{"formula": "Pb₂NiMoO₆", "sg": "No. 87", "xc": "PBE+U", "V/N [Å3/atom]": 12.8}
{"formula": "Dy₃V₂B₂C₃", "sg": "No. 139", "xc": "DFT (PBE)", "formation enthalpy [eV atom⁻¹]": -0.25}
{"formula": "ordered Ta₀.₂₅Nb₀.₇₅N", "sg": "No. 166", "case": "at 2 GPa", "xc": "DFT (PBE)", "dilatation ΔV/V [%]": -0.633}
{"formula": "ZrGeTe₄", "sg": "No. 36", "xc": "DFT-LDA", "V/N [Å3/atom]": 28.4, "experiment": "volume 29.04 Å³/atom (150 K, diffraction)"}
{"formula": "Mg3N2O8", "sg": "P21/c", "xc": "DFT (PBE)", "effective mass of electrons [m₀]": 0.51}
{"formula": "SrZrNi₂Sb₂", "sg": "No. 160", "xc": "MS2", "remark": "doubtful: it includes the strain energy of another functional's geometry", "formation enthalpy [eV atom⁻¹]": -0.68}
{"formula": "SrAg4Sb2", "sg": "R-3m", "case": "on the lattice of SrAg4Bi2", "xc": "SCAN", "DOS within ~0.2 eV of EF [states/eV per atom]": 0.097}
{"formula": "YSc4N5", "sg": "I4/m", "xc": "PET-MAD-S 1.6 (machine-learned potential)", "bulk modulus B [GPa]": 180}